Q: What does r2SCAN+rVV10 give for PdReS4 (Imma)?
A: The DOS near E$_F$ (about ±0.4 eV) is 0.559 states/eV per atom.

Task: estimate the MACE-MPA-0 (machine-learned potential) result for CdCoO$_2$ (Cmmm).
Answer: K$_0$ 133 GPa

Task: estimate the PW91 result for NbRu (Cmmm) (remark: doubtful: it includes the strain energy of another functional's geometry).
Answer: energy relative to the CsCl-type phase 92.06 meV/atom

Q: What does MACE-MPA-0 (machine-learned potential) give for Ti2ZrMoGe4 (C2/m)?
A: The volume per atom is 17.7 A^3/atom.

Task: estimate the LAK result for BaSrHf2O6 (P4/mmm) (remark: doubtful).
Answer: harmonic average of the effective mass of holes over crystal directions 1.253 m₀

Q: What does PBE give for strontium carbide-II (C2/c)?
A: The CBM effective mass is 0.53 m₀.

Task: estimate the PET-OMat-S (machine-learned potential) result for bismuth ferrite (BiFeO$_3$) (R3c) (biaxially strained by -1.5% in the (0001) plane) (remark: not the ground state).
Answer: volume per atom 12.7 A^3/atom
Experimentally, unstrained BiFeO3 (R3c) has a volume of 12.40 Å³/atom (10 K, diffraction).

Q: What does PBE give for ordered Zr$_{0.5}$Ti$_{0.5}$Si (Pmm2) (remark: doubtful)?
A: The maximum distance from Ti to its first-shell neighbors is 3.061 Å.

Q: What does PBEsol give for FeCoPt (P3m1)?
A: The net magnetic moment μ is 1.54 μ_B/atom.

Q: What does PBE give for scheelite-type NaO$_4$I (I4$_1$/a)?
A: The volume per atom is 15.0 A^3/atom.
Experimentally, it has a volume of 14.18 Å³/atom (diffraction).

Q: What does r2SCAN give for SnSi5Ge6 (P3m1) (-1.5% biaxial strain in the (0001) plane)?
A: The strain energy per atom is 5.748 meV/atom and the mean in-plane stress (negative in compression) is -2.895 GPa.

Task: estimate the PET-OMat-S (machine-learned potential) result for Ba$_2$AlPSe$_6$ (P4/mmm) (remark: without LO-TO splitting).
Answer: highest Γ-point phonon frequency 234 cm⁻¹